Task: estimate the MACE-MPA-0 (machine-learned potential) result for alpha-quartz SiO2 [P3221].
Answer: mean atomic volume 13.4 A^3/atom
Experiment gives it a volume of 12.58 Å³/atom (diffraction).

Q: What does DFT-r2SCAN give for rock-salt yttrium mononitride [No. 225]?
A: The mean atomic volume is 14.6 A^3/atom.
In the lab, YN (Fm-3m) shows a volume of 14.50 Å³/atom (diffraction).

Task: estimate the MACE-MPA-0 (machine-learned potential) result for VNdO3 [No. 221] (pressurized to 4.5 GPa).
Answer: mean atomic volume 11.9 A^3/atom
As measured, VNdO3 (Pm-3m) at ambient pressure has a volume of 11.77 Å³/atom (diffraction).

Q: What does PET-MAD-S 1.6+D3(BJ) (machine-learned potential) give for NaCl-type cesium iodide (biaxially strained by +1% in the (111) plane)?
A: The mean atomic volume is 57.1 A^3/atom.
Measurements on unstrained CsI (Pm-3m) find a volume of 47.62 Å³/atom (diffraction).

Q: What does DFT-PBE give for NiMoB [No. 62]?
A: The mean atomic volume is 10.3 A^3/atom.

Task: estimate the DFT-PBE result for β-Si3N4 [P63/m] (+1.6% uniaxial strain along [0001]).
Answer: mean atomic volume 10.7 A^3/atom
When unstrained Si3N4 (P63/m) is measured, the volume is 10.40 Å³/atom (295 K, diffraction).

Task: estimate the DFT-PBEsol result for Ni6PtCoSi8 [No. 6] (pressurized to 10 GPa).
Answer: mean atomic volume 11.6 A^3/atom

Task: estimate the Stillinger-Weber (force field) result for Cd2ZnTe3 [I-4m2] (at 3 GPa).
Answer: mean atomic volume 30.2 A^3/atom

Q: What does DFT (LDA) give for In2AlP2Sb [I-4m2] (+0.75% biaxial strain in the (001) plane)?
A: The mean atomic volume is 26.1 A^3/atom.

Task: estimate the DFT-PBE result for LuF3 [Pm-3m].
Answer: mean atomic volume 19.2 A^3/atom

Task: estimate the DFT-PBEsol result for FeB-type TiSi [Pnma] (-1.6% uniaxial strain along [010]).
Answer: mean atomic volume 14.5 A^3/atom

Q: What does DFT (LDA) give for B2 MnNi [No. 221] (-4.5% [111] uniaxial strain)?
A: The mean atomic volume is 11.1 A^3/atom.
Measurements on unstrained MnNi (Pm-3m) find a volume of 13.23 Å³/atom (diffraction).

Q: What does PET-OMat-S (machine-learned potential) give for HfWTi2O8 [C222] (+2% biaxial strain in the (001) plane)?
A: The mean atomic volume is 13.1 A^3/atom.

Q: What does DFT (LDA) give for epsilon-tantalum mononitride [No. 189]?
A: The mean atomic volume is 10.9 A^3/atom.
Measurements on it find a volume of 11.34 Å³/atom (diffraction).

Q: What does DFT-PBE give for Ga3InSb3As [No. 156]?
A: The mean atomic volume is 30.0 A^3/atom.

Q: What does DFT-PBEsol give for Li2CrO4 [Cmcm]?
A: The mean atomic volume is 10.6 A^3/atom.
As measured, Li2CrO4 (R-3) has a volume of 12.68 Å³/atom (diffraction).